DFT results

PBEsol run on BaPb₂Te₃ (No. 164) finished: elastic-constant Debye temperature T_D = 175.3 K
MACE-MPA-0 (machine-learned potential) run on K₂MnBr₄ (No. 139) (remark: not the ground state) finished: bulk modulus = 17 GPa
r2SCAN-L run on Ti₃Al (No. 194), -2.4% biaxial strain in the (10-10) plane finished: total energy per atom referenced to zero strain = 15.61 meV per atom, mean in-plane stress σ_∥ (positive = tensile) = -5.795 GPa
HSE06+D3(BJ) run on TaSn₂SSe₅ (No. 156) finished: density of electronic states g(E) within roughly 0.2 eV on either side of the Fermi level = 0.205 states/eV per atom
r2SCAN run on K₄CuP₂ (No. 166) finished: density of electronic states g(E) within roughly 0.2 eV on either side of the Fermi level = 0.430 states/eV per atom, spin polarisation of the electronic states near the Fermi level = -96.89 %, maximum local spin moment = 0.173 Bohr magnetons
TPSSh run on ordered Mg₀.₅Cd₀.₂₅Zn₀.₂₅Te (No. 8) finished: calculated E_g (direct) = 2.202 eV
HSE06+D3 run on C₈H₄N₂S₂ (No. 14) finished: average volume per atom = 12.1 Å³/atom; vs lab value: volume 11.69 Å³/atom (153 K, diffraction)
rVV10 run on C₄H₆N₆O₃ (No. 15), -1.2% biaxial strain in the (001) plane finished: total energy per atom referenced to zero strain = 0.414 meV per atom, mean in-plane stress σ_∥ (positive = tensile) = -0.588 GPa
PBEsol run on HfWO₅ (No. 12), -0.5% uniaxial strain along [001] finished: average volume per atom = 14.0 Å³/atom
MACE-MPA-0 (machine-learned potential) run on CaAuIn3 (I4mm) finished: c44 = 13.46 GPa, VRH Poisson's ratio = 0.376, aggregate compressional wave velocity V_P = 2.931 km s⁻¹, transverse sound velocity v_t of the polycrystalline aggregate = 1.307 km s⁻¹, elastic-constant Debye temperature T_D = 147.6 K
PBEsol run on Fe₅Sn (No. 164) finished: ΔH_f = 0.03 eV atom⁻¹
rSCAN run on Mg2MnCdSeTe3 (Pm) (remark: not the ground state) finished: m_e* = 0.17 m_0